indium gallium aluminum arsenide In2Ga3AlAs6 (C222, no. 21) | GW (G0W0@HSE06) | calculated smallest direct gap: 1.311 eV
C4H5BrAtN3 (P-1, no. 2) | DD-r2SCANH | calculated band gap: 3.81 eV
Sr2OTe (P4/nmm), at 4 GPa | GW (G0W0@PBEsol) | calculated band gap: 2.95 eV
strontium lead zirconium oxide SrPbZr3O8 (Cm, no. 8) | DFT-PBEsol | volume: 15.3 Å³/atom
Fe2PtPdNi2 (P4/mmm) | PET-OMat-S (machine-learned potential) (remark: without LO-TO splitting) | top optical phonon: 255 cm-1
ordered PbS0.5Se0.5 (P4mm, no. 99) | rev-vdW-DF2 | volume: 28.0 Å³/atom
zirconium ditelluride (P63mc, no. 186) | r2SCAN+rVV10 | lattice constant a: 3.994 Å | lattice constant c: 13.79 Å | density: 6.037 g/cm³ | mean distance to the nearest neighbour: 2.908 Å; vs observed: ZrTe2 (P-3m1): density = 6.38 g/cm³
strontium manganese oxide Sr2MnO3 (C2/c, no. 15) | rigid-ion Morse (force field) (remark: not the ground state) | shear modulus (Hill average): 24.30 GPa | Young's modulus (Hill average): 64.60 GPa | Poisson's ratio (Hill average): 0.329 | longitudinal speed of sound in a polycrystal: 4.457 km/s | transverse speed of sound in a polycrystal: 2.249 km/s | elastic Debye temperature: 297.8 K
LN-type zinc metatitanate | rigid-ion Morse (force field) | volume: 10.1 Å³/atom
Ge2ZnO3 (P21/m, no. 11) | HLE16 | mean electronic relative permittivity: 4.574 | long-wavelength refractive index (mean over directions): 2.139
Ti2Co4CuRh (P4/mmm), at 2.5 GPa | DFT-PBEsol | net moment: 0.11 μB/atom
titanium molybdenum tantalum silicide TiMo2TaSi4 (Pmm2, no. 25), +1.2% (100) biaxial strain | DFT-r2SCAN | lattice constant a: 3.083 Å | lattice constant b: 8.054 Å | lattice constant c: 4.842 Å | density: 7.362 g/cm³ | mean distance to the nearest neighbour: 2.603 Å | shortest distance from Si to its first shell of neighbours: 2.569 Å
orthorhombic AgCNS, +3% (001) biaxial strain | DFT-PBEsol | volume: 20.3 Å³/atom; vs observed: unstrained AgCNS (Pnnm): volume = 20.16 Å³/atom (diffraction)
xenon difluoride (I4/mmm, no. 139), -0.75% [001] uniaxial strain | r2SCAN+D3(BJ) | volume: 20.8 Å³/atom
intermetallic ZnY2Pd3 (P4/mmm, no. 123) | DFT-PBEsol | volume: 18.4 Å³/atom
W2VSe4Te2 (P3m1, no. 156) | rVV10 | volume: 23.5 Å³/atom